First-principles data

Within GGA-PBEsol, tetragonal rutile vanadium(IV) oxide (-1% [100] uniaxial strain) is found to have a cell volume per atom of 10 Å^3/atom. Experimentally, unstrained VO2 (P42/mnm) has a volume of 9.77 Å³/atom (diffraction).
anhydrous lithium hydroxide (LiOH) (P4/nmm, No. 129) was studied in PET-OMAD-S+D3(BJ) (machine-learned potential), where its cell volume per atom equals 8 Å^3/atom. In experiments on it, the volume is 9.08 Å³/atom (diffraction).
nickel monoarsenide (NiAs) (P63/mmc, No. 194) (starting prototype: wurtzite) was studied in GGA-PBE, where its cell volume per atom equals 17 Å^3/atom. When NiAs (Cmc21) is measured, the volume is 14.27 Å³/atom (diffraction).
Within GGA-PBEsol, Pb2Sn2S3Se (Pm, No. 6) (+1.5% shear, axes [010] and [100]) is found to have a mean nearest-neighbour (NN) spacing of 2.865 Å, a distance from tin to the closest atom in its first coordination shell of 2.795 Å and a maximum first-shell bond length around tin of 3.016 Å.
Within PBE+U, Ba4VRuO8 (P4/mmm) is found to have a largest local spin magnetic moment μ_spin of 0.980 μB.
Within GGA-PBE, Li2ZrTeO6 (R3) (-1.6% biaxial strain in the (0001) plane) is found to have a lattice strain Δd/d_0 of the (0001) planes of 1.156 %.
Within GGA-PBE, Hf2PtNiGe2 (P-4m2, No. 115) (-1% biaxial strain parallel to (001)) is found to have a lowest zone-centre optic mode frequency (negative when imaginary) of 106.2 cm^-1.
B2 caesium chloride (+1.5% biaxial strain in (001), no Poisson relaxation) was studied in PBE0, where its computed minimum direct band gap equals 6.911 eV. In experiments on unstrained CsCl (Pm-3m), the band gap is 8.3 eV.
Within PET-OMAD-S+D3(BJ) (machine-learned potential), GeSi4C5 (R3m, No. 160) is found to have a cell volume per atom of 10 Å^3/atom.
Within r²SCAN, TiW4Ru5 (P4/mmm, No. 123) (+2.4% biaxial strain parallel to (001)) is found to have a cell volume per atom of 15 Å^3/atom.
Within LDA, B2 IrAl (Pm-3m) (-1% uniaxial strain along [111]) is found to have a strain energy per atom of 1.563 meV/atom and a σ (uniaxial, tension positive) of -3.788 GPa.
Within revPBE, a freestanding sheet of nickel monoselenide (NiSe) (biaxial in-plane strain ε = +2%) is found to have an E_vac − E_F of 4.5 eV.
TiRuIr2O8 (Cmm2) was studied in SevenNet-0 (machine-learned potential), where its B_0 equals 237 GPa.
Within r²SCAN, MgZnO2 (C2/m) (+2% uniaxial strain along [010]) is found to have a lattice constant a of 15.48 Å, a lattice parameter b of 3.058 Å, a c-axis lattice parameter of 5.153 Å, a volumetric mass density of 5.256 g cm⁻³, a mean nearest-neighbour (NN) spacing of 2.096 Å and a distance from zinc to the closest atom in its first coordination shell of 2.100 Å.
Within PBE+D3(BJ), TiSn3S5Se3 (P3m1, No. 156) (-1.2% [1-100] uniaxial strain) (remark: doubtful: the cells may differ in a second way, such as a distortion that only some of them made, so their differences needn't come from the stated change) is found to have a strain energy per atom of 1.187 meV/atom.
Within GGA-PBEsol, Ti2ZrC3 (I4/mmm) (on the lattice of Ti2VC3) is found to have an average DOS within approximately ±0.2 eV of the Fermi level of 0.127 states/eV per atom, an intraband plasma frequency ω_p (isotropic average) of 3.289 eV, a bare in-plane plasma frequency ω_p,ab of 3.250 eV, a Drude plasma frequency for light polarized along c of 3.366 eV, a direction-averaged ρλ of 27.29 10⁻¹⁶ Ω m² and an ab-plane ρ × λ of 28.48 10⁻¹⁶ Ω m².
Within GGA-PBE, Cd8SSe4Te3 (P3m1, No. 156) (+0.5% biaxial strain parallel to (0001)) is found to have a strain energy per atom of 0.200 meV/atom and an average in-plane stress (σ_xx + σ_yy)/2 (tensile > 0) of 0.349 GPa.
Within MACE-MPA-0 (machine-learned potential), Y3O4Cl (P4/mmm) is found to have a cell volume per atom of 18 Å^3/atom.
Within r²SCAN, GaAlP2 (Pmc21, No. 26) is found to have a ΔH_f of -0.6 eV/atom.
Within MACE-MPA-0 (machine-learned potential), In2BAs3 (Imm2, No. 44) is found to have a cell volume per atom of 24 Å^3/atom.
Within GGA-PBEsol, double perovskite Ba2ScTaO6 (Fm-3m) is found to have a ΔH_f of -3.3 eV/atom.
Within PET-OMat-S (machine-learned potential), Hf2ZrC2N (P3m1, No. 156) (+2.4% biaxial strain in (0001), no Poisson relaxation) is found to have a strain energy per atom of 24.66 meV/atom and an average in-plane stress (σ_xx + σ_yy)/2 (tensile > 0) of 12.56 GPa.
Within r²SCAN, Na2Ta2O3S3 (R3, No. 146) is found to have a cell volume per atom of 16 Å^3/atom.
RhAl (Pm-3m) (on the lattice of CoAl) was studied in MACE-MPA-0 (machine-learned potential), where its B_0 equals 376 GPa.
Within SevenNet-0 (machine-learned potential), Ba2ZrSnO6 (P4/mmm, No. 123) is found to have a C44 of 80.86 GPa, a ν_H of 0.255, a polycrystalline P-wave velocity of 6.356 km/s, a v_t (polycrystal) of 3.647 km/s and a θ_D^el of 488.5 K.
HfZrZn6 (I4mm, No. 107) was studied in GGA-PBEsol, where its computed energy gap equals 0.0 eV.
Within PET-MAD-S 1.6 (machine-learned potential), rubidium graphite (RbC8) (P6/mmm, No. 191) (-1% biaxial strain parallel to (0001)) is found to have a cell volume per atom of 13 Å^3/atom.
zirconium chloride (ZrCl4) (P2/c, No. 13) was studied in optB88-vdW, where its cell volume per atom equals 27 Å^3/atom. Experiment gives it a volume of 27.82 Å³/atom (diffraction).
InGaO3 (R3c, No. 161) (fixed BiGaO3 cell) was studied in SCAN, where its computed minimum direct band gap equals 1.764 eV. In the lab, unstrained InGaO3 (β-Ga2O3 type, C2/m) shows a band gap of 3.3 eV (approximate).
hexagonal tungsten mononitride (P-6m2, No. 187) was studied in AM05, where its average DOS within approximately ±0.2 eV of the Fermi level equals 0.494 states/eV per atom and its mean Fermi velocity ⟨v_F⟩ equals 7.293 10⁵ m/s.
Within HSE, RbFeTe2 (C2/c) (on the lattice of KFeTe2) is found to have a total magnetic moment per atom of 0.0 μB per atom.
A freestanding sheet of Cd2SSe was studied in PBE0@PBE (remark: doubtful), where its VBM depth below vacuum equals 5.6 eV.